Simulation summary

## TiV4W (space group F-43m, cubic)
MACE-MPA-0 (machine-learned potential) results
formation enthalpy: -0.01 eV/atom

## AsS2 (space group C2)
HSE06+D3(BJ) results
atomic volume: 21.8 Å³ per atom

## Mg4SnSiO8 (space group F-43m, cubic)
PET-OMat-S (machine-learned potential) results
atomic volume: 10.7 Å³ per atom

## AgNCO (space group Cmcm, orthorhombic)
evGW0@PBEsol results
calculated direct band gap: 3.854 eV

## InVO4-III, ε_biax = +1.5% in the (100) plane
GLLB-SC results
calculated electronic band gap: 5.00 eV

## Na2GeMoN4 (space group I-4, tetragonal)
HSE06 hybrid DFT results
calculated direct band gap: 3.078 eV

## chalcopyrite CuBSe2 (space group I-42d, tetragonal), ε_[001] = -1.5%, uniaxial
PET-OMAD-S+D3(BJ) (machine-learned potential) results
directionally averaged lattice thermal conductivity κ_L at room temperature: 8.755 W/mK
in-plane (⊥ c) lattice thermal conductivity at room temperature: 8.600 W/mK
κ_ph ∥ c at room temperature: 9.067 W/mK
isotopically pure lattice thermal conductivity κ_pure at room temperature, averaged over x, y and z: 9.193 W/mK

## FeRhNi4 (space group Amm2, orthorhombic)
HISS results
remark: doubtful
atomic volume: 12.6 Å³ per atom

## MgGeSe2 (space group P6_3mc, hexagonal)
rVV10 results
electron effective mass: 0.35 m_e

## AlZr3 (space group P-6m2, hexagonal), keeping the MgZr3 lattice
WC results
DOS near E_F (about ±0.2 eV): 1.342 states/eV per atom
avg. Fermi velocity v_F: 2.409 10⁵ m/s

## Li2TlAsBr6 (space group R-3)
r²SCAN+rVV10+SOC results
formation enthalpy: -1.21 eV/atom

## NaMg2AlS4 (space group I-42m, tetragonal)
PET-MAD-S 1.6 (machine-learned potential) results
lowest zone-center optical phonon frequency (negative if imaginary): 116.7 cm^-1
directionally averaged lattice thermal conductivity κ_L at room temperature: 9.160 W/mK
in-plane (⊥ c) lattice thermal conductivity at room temperature: 9.317 W/mK
κ_ph ∥ c at room temperature: 8.846 W/mK
isotopically pure lattice thermal conductivity κ_pure at room temperature, averaged over x, y and z: 9.276 W/mK

## LiCa2SbO (space group P4/mmm)
TASK results
calculated electronic band gap: 1.23 eV

## RbIrTe2 (space group P63/mmc)
DFT (PBEsol) results
lowest zone-center optical phonon frequency (negative if imaginary): 24.42 cm^-1

## SnGe5Si2 (space group P3m1, trigonal)
r²SCAN-L results
DOS near E_F (about ±0.2 eV): 0.042 states/eV per atom

## Na3Ag2AuF6 (space group C2/m), -1.6% biaxial strain in the (001) plane
DFT (PBEsol) results
low-frequency dielectric constant: 5.8

## Pb4SeTe3 (space group P4/mmm), -3% biaxial strain in the (110) plane
GFN1-xTB (tight binding) results
strain energy per atom: 52.53 meV atom⁻¹
average in-plane stress (σ_xx + σ_yy)/2 (tensile > 0): -10.39 GPa

## Cs2RbTlCl4 (space group I4/mmm, tetragonal), ε_[001] = -2%, uniaxial
PBEsol+D3(BJ) results
strain energy per atom: 2.514 meV atom⁻¹
uniaxial stress (tension positive): -1.170 GPa

## PbCd4SeTe4 (space group I4/mmm, tetragonal)
DFT (PBEsol) results
DOS near E_F (about ±0.2 eV): 0.345 states/eV per atom
VRH shear modulus G: 23.20 GPa
E_Hill: 60.95 GPa
c11: 82.08 GPa
c12: 52.77 GPa
c13: 30.19 GPa

## orthorhombic Cu2ZnSiSe4
HSE06 hybrid DFT results
mass per unit volume: 5.171 g/cc
mean nearest-neighbor separation: 2.344 angstrom
cell length a: 7.776 angstrom
lattice constant b: 6.834 angstrom
unit-cell edge length c: 6.484 angstrom
average distance from Se to its 4 nearest neighbors: 2.413 angstrom
measured: density = 5.25 g/cm³ (orthorhombic wurtz-stannite, calculated from X-ray cell), a = 7.83, b = 6.737, c = 6.449 Å (295 K, X-ray powder diffraction, on the paper's own axes)

## Li2SnO3 (space group Cmmm), +2.4% uniaxial strain along [100], other dimensions held
DFT (PBEsol) results
lowest zone-center optical phonon frequency (negative if imaginary): 218.1 cm^-1

## La2LiCuZn4 (space group Amm2, orthorhombic)
optB86b-vdW results
DOS near E_F (about ±0.2 eV): 0.564 states/eV per atom

## Sn3Ge3Se2Te4 (space group Cm)
DFT (PBEsol) results
atomic volume: 27.1 Å³ per atom

## K2NaLiS2 (space group P-4m2)
PET-OMat-S (machine-learned potential) results
formation enthalpy: -1.14 eV/atom

## CN (space group Pnnm, orthorhombic), ε_biax = +1% in the (010) plane
PET-OMAD-S (machine-learned potential) results
atomic volume: 6.3 Å³ per atom

## ZnTe (space group P6_422, hexagonal), +2.25% shear deformation between [0001] and [1-100]
r²SCANh results
calculated electronic band gap: 1.55 eV
measured: unstrained ZnTe (F-43m): band gap = 2.26 eV (bulk)

## Cs2AgBiBr6 (space group Fm-3m, cubic)
TASK results
calculated direct band gap: 3.346 eV
measured: Cs2AgBiBr6 (Fm-3m): smallest direct gap = 2.5 eV (film, optical absorption)

## Ta4Nb4MnFe (space group Cmmm, orthorhombic), ε_[010] = +1.6%, uniaxial
DFT (PBEsol) results
lowest zone-center optical phonon frequency (negative if imaginary): 76.03 cm^-1

## LiZrIrPb (space group F-43m, cubic), keeping the LiZrIrSn lattice
DD-PBE0 results
calculated electronic band gap: 1.83 eV

## Na2MgI4 (space group I4/mmm, tetragonal)
r2SCAN meta-GGA results
formation enthalpy: -1.34 eV/atom

## CdHg4S5 (space group Imm2, orthorhombic)
DFT (PBEsol) results
K_0: 61 GPa

## W8Pd (space group I4/mmm, tetragonal)
r2SCAN meta-GGA results
K_0: 296 GPa